{"compound": "GaAlP2", "space_group": "P2/m", "system": "(001) surface, 6.5 Å film", "method": "DFT (r2SCAN)", "electron affinity [eV]": 3.13}
{"compound": "BaAu6Ge (barium gold germanide)", "space_group": "R-3m", "system": "(10-10) surface plane, slab thickness = 9.8 Å", "method": "WC", "work function [eV]": 3.59}
{"compound": "BaFPRu(101) slab", "space_group": "P4/nmm", "system": "slab thickness = 11.2 Å", "method": "DFT-PBEsol", "density of states within about 0.2 eV of the Fermi level [states/eV per atom]": 0.351}
{"compound": "Ag2CdGeS4", "space_group": "I-4", "measured": "Ag2CdGeS4 (orthorhombic): band gap = 2.32 eV", "method": "hybrid DFT (HSE06)", "computed band gap [eV]": 2.02}
{"compound": "Na4LiI5 (sodium lithium iodide)", "space_group": "R-3m", "system": "neutral iodine monovacancy (V_{I}) (site 1 of 3), 30-atom simulation cell", "method": "DFT (r2SCAN)", "net spin moment of the cell [μB]": 1, "largest spin moment on one atom [μB]": 0.031}
{"compound": "β-PbO2", "space_group": "P42/mnm", "system": "Se substituting for O, 1 in 16", "method": "WC", "remark": "doubtful: it includes the strain energy of another functional's geometry", "substitution energy [eV]": 2.12}
{"compound": "In4Pd11Si", "space_group": "Cm", "system": "two dopants in close proximity", "method": "hybrid DFT (HSE06)", "density of states within about 0.4 eV of the Fermi level [states/eV per atom]": 0.267}
{"compound": "ZnTe", "space_group": "P6422", "system": "Pt substituting for Zn, 1 in 12", "method": "DFT-PBEsol", "remark": "doubtful", "substitution energy [eV]": 1.04}
{"compound": "PtPdTe2Se2", "space_group": "P21/c", "method": "PET-MAD-S 1.6 (machine-learned potential)", "volume [Å³/atom]": 22.3}
{"compound": "ScHfGe4 (scandium hafnium germanide)", "space_group": "Amm2", "system": "(010) surface plane, slab thickness = 5.7 Å", "method": "DFT-PBEsol", "remark": "doubtful: the cells may differ in a second way, such as a distortion that only some of them made, so their differences needn't come from the stated change", "surface energy [J/m2]": 1.80}
{"compound": "Sr-Cu-Ga compound Sr3Cu2Ga7", "space_group": "C2/m", "method": "DFT-PBEsol", "lowest optical phonon at the zone centre (negative if imaginary) [cm⁻¹]": 71.44}
{"compound": "fergusonite LaNbO4", "space_group": "C2/c", "system": "vanadium incorporated on the lanthanum sublattice, 1-in-4 replacement", "method": "DFT (r2SCAN)", "net spin moment of the cell [μB]": 2}
{"compound": "Mg3Y3CuGe2", "space_group": "P-62m", "system": "(10-10) surface, 18.6 Å film", "method": "hybrid DFT (HSE06)", "density of states within about 0.2 eV of the Fermi level [states/eV per atom]": 0.306}
{"compound": "Zr-Cr-Al compound ZrCr2Al4", "space_group": "I4/mmm", "system": "(101) surface plane, slab thickness = 11.8 Å", "method": "DFT (LDA)", "density of states within about 0.2 eV of the Fermi level [states/eV per atom]": 0.707}
{"compound": "Sc4AgZnGa2", "space_group": "R-3m", "system": "neutral Sc vacancy (8-fold site), 32-atom cell, from the pure elements", "method": "DFT (LDA)", "remark": "doubtful: it includes the strain energy of another functional's geometry", "formation energy [eV]": 2.44}
{"compound": "Pt-Cu compound Pt5Cu", "space_group": "C2/m", "method": "r²SCAN+SOC", "remark": "doubtful: it includes the strain energy of another functional's geometry", "formation energy [eV/atom]": -0.07}
{"compound": "Au-In-Sn-Bi compound Au2In2SnBi", "space_group": "R3m", "system": "(11-20) surface plane, slab thickness = 9.3 Å", "method": "DFT (r2SCAN)", "mean distance to the nearest neighbour [Å]": 2.816, "distance between the film's outermost nuclei [Å]": 7.177, "shortest distance between two atoms [Å]": 2.736}
{"compound": "In2Ga3PSb4", "space_group": "Cm", "system": "neutral Sb vacancy (next to 3 Ga and 1 In), 30-atom cell", "method": "vdW-DF-cx", "remark": "doubtful: the moment doesn't fit the electron count, so bands are partly filled on this k-mesh", "net spin moment of the cell [μB]": 0.556, "largest spin moment on one atom [μB]": 0.067}
{"compound": "AgAl", "space_group": "P4/mmm", "system": "(100) surface, 4.3 Å film", "method": "hybrid DFT (HSE06)", "computed band gap [eV]": 0.00}
{"compound": "Y-Ir-Pd compound Y3Ir2Pd", "space_group": "C2/m", "system": "cadmium incorporated on the palladium sublattice (Cd_{Pd}), 1-in-4 replacement", "method": "DFT-PBEsol", "substitution energy [eV]": 1.21}
{"compound": "MnMoP2 (manganese molybdenum phosphide)", "space_group": "P63/mmc", "method": "DFT-PBEsol", "net magnetic moment [μB/atom]": 0.35}
{"compound": "Zr5S8 (zirconium sulfide)", "space_group": "C2/m", "system": "neutral zirconium monovacancy (V_{Zr}) (site 1 of 3), zirconium-rich, 26 atoms/cell", "method": "WC", "remark": "doubtful: it includes the strain energy of another functional's geometry", "formation energy [eV]": 2.57}
{"compound": "SrAg2SeTe", "space_group": "P3m1", "method": "MACE-MPA-0 (machine-learned potential)", "lowest optical phonon at the zone centre (negative if imaginary) [cm⁻¹]": 40.33}
{"compound": "AgF2 (silver fluoride)", "space_group": "Pbcn", "measured": "AgF2 (Pbca): volume = 13.80 Å³/atom (diffraction)", "method": "DFT-PBEsol", "volume [Å³/atom]": 14.1}